DFT results

Task: estimate the HISS result for orthorhombic Lu2Co2Al (Immm) (remark: doubtful: it relaxed to a cell whose proportions differ from the given one's by over 8%).
Answer: electronic DOS in a window of about ±0.2 eV centered on the Fermi energy 0.333 states/eV per atom

Task: estimate the r²SCAN+D3(BJ) result for monoclinic ScSbO4 (P21/c).
Answer: volume 11.7 Å³ per atom

Q: What does GFN1-xTB (tight binding) give for wurtzite GaN (P63mc) (+4.5% shear strain between [11-20] and [1-100])?
A: The total energy per atom referenced to zero strain is 4.527 meV per atom and the shear stress component is 2.480 GPa.

Q: What does GGA-PBEsol give for Hf3SnO8 (P2)?
A: The calculated E_gap is 3.75 eV.

Q: What does MS2 give for CsBeBr2Cl (Cmc21) (remark: doubtful: it includes the strain energy of another functional's geometry)?
A: The enthalpy of mixing ΔH_mix from the Cmc21 end members CsBeCl3 and CsBeBr3 is 1.389 meV per atom.

Task: estimate the HSE06 result for monoclinic Li2SiSe3 (Cc) (in the Li2SiS3 lattice).
Answer: calculated E_gap 3.11 eV

Task: estimate the GGA-PBEsol result for monoclinic BiScS3 (P21/m) (remark: without LO-TO splitting).
Answer: highest phonon wavenumber at q = 0 (without LO–TO splitting) 338 cm^-1

Q: What does GGA-PBEsol give for rhombohedral Hg5S2SeTe2 (R3m)?
A: The formation energy per atom is -0.15 eV atom⁻¹.

Q: What does GGA-PBEsol give for V4MnOs5 (Amm2)?
A: The B0 is 311 GPa.

Task: estimate the rVV10 result for rhombohedral Ga2PbBr6 (R3).
Answer: elastic stiffness coefficient c13 6.54 GPa, elastic stiffness coefficient c33 22.86 GPa, elastic stiffness coefficient c44 5.25 GPa and Poisson's ratio (Voigt–Reuss–Hill average) 0.300

Q: What does GGA-PBEsol give for orthorhombic ZrZnInAl (Pmmm)?
A: The Poisson's ratio (Voigt–Reuss–Hill average) is 0.232, the longitudinal wave velocity of the polycrystalline aggregate is 5.327 km/s, the shear sound speed (polycrystalline) is 3.148 km/s and the Debye temperature ΘD from the average sound velocity is 396.5 K.

Task: estimate the DD-r²SCANH result for monoclinic Mg6Te5S (Pm).
Answer: calculated E_gap 3.61 eV

Q: What does r²SCAN give for triclinic Ta3CrMo2Co3Pt3 (P-1) (remark: doubtful)?
A: The B0 is 207 GPa.

Q: What does LDA give for GaAl5N3As3 (P3m1) (remark: doubtful: it includes the strain energy of another functional's geometry)?
A: The formation energy per atom is -0.75 eV atom⁻¹.

Q: What does GGA-PBEsol give for hexagonal V4ZnAlC2 (P-6m2)?
A: The calculated E_gap is 0.00 eV.

Task: estimate the HSE06 result for orthorhombic Ta2ZrSi6 (C222) (remark: doubtful: it includes the strain energy of another functional's geometry).
Answer: formation energy per atom -0.55 eV atom⁻¹

Task: estimate the GGA-PBEsol result for rock-salt InN (Fm-3m) (-3% uniaxial strain along [110]).
Answer: frequency of the lowest Γ-point optical mode (negative values denote imaginary frequencies) 216.9 cm^-1

Task: estimate the optB88-vdW result for hexagonal Ti3Co2Ir3 (P-62m) (under uniaxial strain of -1.2% in the [0001] direction).
Answer: electronic DOS in a window of about ±0.2 eV centered on the Fermi energy 0.925 states/eV per atom

Q: What does GGA-PBEsol give for orthorhombic Ti2NbAl3 (Cmmm)?
A: The B0 is 132 GPa.

Task: estimate the HSE03 result for hexagonal WZrC2 (P-6).
Answer: calculated E_gap 0.00 eV

Task: estimate the HSE06 result for SrMgZnSi2 (I-4m2).
Answer: calculated E_gap 0.00 eV

Q: What does r²SCAN give for Mg2Cd2STe3 (Cm) (at 1.5 GPa) (remark: without LO-TO splitting)?
A: The highest phonon wavenumber at q = 0 (without LO–TO splitting) is 308 cm^-1.

Task: estimate the MS-PBEl result for tetragonal AgCo2Al3 (P4/mmm).
Answer: electronic DOS in a window of about ±0.2 eV centered on the Fermi energy 0.465 states/eV per atom

Task: estimate the HSE06 result for orthorhombic lanthanum scandate (under uniaxial strain of +1.2% in the [010] direction).
Answer: calculated minimum direct energy gap 5.849 eV
When unstrained LaScO3 (Pnma) is measured, the band gap is 6.0 eV (onset of optical conductivity).

Task: estimate the r²SCAN result for SrPbF6 (R-3) (on the lattice of BaPbF6) (remark: without LO-TO splitting).
Answer: highest phonon wavenumber at q = 0 (without LO–TO splitting) 507 cm^-1

Q: What does vdW-DF2 give for Tl3VSe2S2 (Fmm2)?
A: The formation energy per atom is -0.76 eV atom⁻¹.

Q: What does LDA give for Ga3AlN2Sb2 (P3m1)?
A: The calculated E_gap is 0.00 eV.

Task: estimate the HSE06 result for YCu4Zn2 (I4/mmm) (+2.25% biaxial strain in the (001) plane, other dimensions held).
Answer: calculated E_gap 0.00 eV

Task: estimate the r²SCAN+SOC result for TiAl (Fd-3m).
Answer: magnetic moment 0.71 Bohr magnetons per atom

Q: What does GGA-PBEsol give for MgScPdNi (F-43m)?
A: The Debye temperature ΘD from the average sound velocity is 315.9 K.

Task: estimate the r²SCAN result for La2Rh (R-3m) (-2.4% biaxial strain in the (0001) plane).
Answer: a-axis lattice constant 4.145 Å, c 19.34 Å, density 6.591 g/cm³, average nearest-neighbor distance ⟨dNN⟩ 2.855 Å, shortest bond length from Rh to its first coordination sphere 2.855 Å and longest Rh–neighbour distance in the first coordination sphere 2.855 Å

Task: estimate the PBEsol+D3(BJ) result for CdHg4S4Se (R3m).
Answer: calculated E_gap 0.00 eV